Simulation summary

LiNO3 [R3m] was studied in rVV10, where its computed direct gap E<sub>g</sub>,dir equals 2.313 eV.

Within HSE06@PBE, Ga3AlO6 [Cm] (-1% uniaxial strain along [010]) is found to have a computed direct gap E<sub>g</sub>,dir of 4.704 eV. Measurements on Al0.5Ga1.5O3 (alloy, monoclinic beta, C2/m) find a band gap of 5.15 eV (film, XPS energy loss onset).

Within HSE06@PBE, Ga6PN5 [P31m] (+0.5% biaxial strain in the (0001) plane) is found to have a computed direct gap E<sub>g</sub>,dir of 2.416 eV.

trigonal Se [P3121] was studied in PBE+D3(BJ) (remark: doubtful: it relaxed to a cell whose proportions differ from the given one's by over 8%), where its computed direct gap E<sub>g</sub>,dir equals 0.483 eV. Experiment gives Se (P3121) a smallest direct gap of 1.95 eV (at an unstated temperature).

Within HSE06@PBE, Ge1 Si4 Sn1 [Imm2] (-1.5% biaxial strain in the (001) plane) (remark: doubtful: the step to a band edge, which was taken from another method's bands, may not hold here) is found to have a computed direct gap E<sub>g</sub>,dir of 0.968 eV.

Al1 B5 N6 [Amm2] (at 1 GPa) was studied in vdW-DF-cx, where its computed direct gap E<sub>g</sub>,dir equals 3.096 eV.

Within DFT (LDA), Ga5InN6 [R3] is found to have a computed direct gap E<sub>g</sub>,dir of 1.497 eV.

Within DFT-PBEsol, La1 Sc1 Se8 Ta2 [Cm] (remark: doubtful: the gap is so narrow that the bands may be crossed or inverted) is found to have a computed direct gap E<sub>g</sub>,dir of 0.303 eV.

Within PW91, Al1 O4 Sc1 Zn1 [R3m] is found to have a computed direct gap E<sub>g</sub>,dir of 3.312 eV.

Within HSE06@PBE, Ge1 Hf1 N4 Sn2 [Cm] is found to have a computed direct gap E<sub>g</sub>,dir of 2.327 eV.

Within HSEsol, Al2PSb [P3m1] (on the lattice of Ga2PSb) is found to have a computed direct gap E<sub>g</sub>,dir of 0.949 eV.

Within DFT (LDA), tetragonal PbO is found to have a computed direct gap E<sub>g</sub>,dir of 2.171 eV. When PbO (P4/nmm) is measured, the smallest direct gap is 2.84 eV (300 K, optical absorption).

Within HSEsol, Mg1 O2 Zn1 [P-4m2] (at 15 GPa) is found to have a computed direct gap E<sub>g</sub>,dir of 3.911 eV. When Mg1 O2 Zn1 (alloy, P63mc) is measured, the band gap is 4.5 eV (film).

Within DFT-PBE, Ge2 Hf1 O6 Zr1 [P4/mmm] (at 10 GPa) is found to have a computed direct gap E<sub>g</sub>,dir of 1.506 eV.

Within GW (G0W0 from PBE), CsCl-type CsBr is found to have a computed direct gap E<sub>g</sub>,dir of 6.938 eV. When it is measured, the band gap is 7.3 eV (CsCl type, mostly low-temperature values).

Within DFT-PBEsol, monoclinic KO<sub>3</sub>Cl [P2<sub>1</sub>/m] (+1.5% shear strain between [100] and [010]) is found to have a computed direct gap E<sub>g</sub>,dir of 5.436 eV. When unstrained KO3Cl (P21/m) is measured, the band gap is 8.0 eV (reflection and photoemission yield spectra).

Ru1 Te2 [Pa-3] was studied in HSE03, where its computed direct gap E<sub>g</sub>,dir equals 0.767 eV.

Within B3LYP, AgCd2CCl [P4/mmm] (+2.25% shear strain between [100] and [001]) is found to have a computed direct gap E<sub>g</sub>,dir of 2.025 eV.

Within optB88-vdW, C2 Hf1 Si1 [P6<sub>3</sub>mc] is found to have a computed direct gap E<sub>g</sub>,dir of 1.117 eV.

GeBi4Te7 [P-3m1] (-2.25% uniaxial strain along [1-100], other dimensions held) was studied in HSE06@PBE, where its computed direct gap E<sub>g</sub>,dir equals 0.634 eV. When unstrained GeBi4Te7 (P-3m1) is measured, the band gap is 0.21 eV (powder, temperature dependence of resistivity in the intrinsic region).

Within DFT-HSE06, Ba1 Se3 [P-42<sub>1</sub>m] (+3% uniaxial strain along [100], other dimensions held) is found to have a computed direct gap E<sub>g</sub>,dir of 1.764 eV. Measurements on unstrained Ba1 Se3 (P-421m) find a smallest direct gap of 1.7 eV (powder, optical absorption edge).

Within DFT-HSE06, a sheet of Ga2TeSe (+4.5% uniaxial strain along a shortest lattice vector, other dimensions held) is found to have a computed direct gap E<sub>g</sub>,dir of 1.788 eV.

SnSi2Ge3 [Imm2] (-3% uniaxial strain along [010]) was studied in HSE06@PBE, where its computed direct gap E<sub>g</sub>,dir equals 1.072 eV.

Hf1 O8 Ti3 [C222] was studied in PBE0, where its computed direct gap E<sub>g</sub>,dir equals 4.540 eV.

Within TPSS, As2 B5 Sb3 [R3m] is found to have a computed direct gap E<sub>g</sub>,dir of 0.840 eV.

A sheet of InI was studied in HSE06@PBE, where its computed direct gap E<sub>g</sub>,dir equals 2.723 eV.

rutile SnO<sub>2</sub> (-1% biaxial strain in the (110) plane) was studied in DFT-PBEsol, where its computed direct gap E<sub>g</sub>,dir equals 1.202 eV. As measured, unstrained SnO2 (tetragonal, P42/mnm) has a band gap of 3.54 eV (300 K).

Ba1 O6 Sr1 Zr2 [P4/mmm] (+1.2% biaxial strain in the (001) plane) was studied in DFT-PBEsol, where its computed direct gap E<sub>g</sub>,dir equals 3.370 eV.

Within HSEsol, tetragonal BaTiO<sub>3</sub> [P4mm] (+2.4% biaxial strain in the (100) plane) is found to have a computed direct gap E<sub>g</sub>,dir of 3.719 eV. In experiments on unstrained BaTiO3 (P4mm), the smallest direct gap is 3.05 eV (298 K, optical absorption).

Within revPBE, Al3 In1 N4 [P3m1] (-3.6% uniaxial strain along [0001]) is found to have a computed direct gap E<sub>g</sub>,dir of 1.889 eV.

I4 Pb1 Sn1 [R-3m] (+1.5% biaxial strain in the (0001) plane) was studied in DFT-HSE06, where its computed direct gap E<sub>g</sub>,dir equals 2.523 eV.

In1 Nb1 O4 [Cmmm] was studied in PBEsol0, where its computed direct gap E<sub>g</sub>,dir equals 4.282 eV.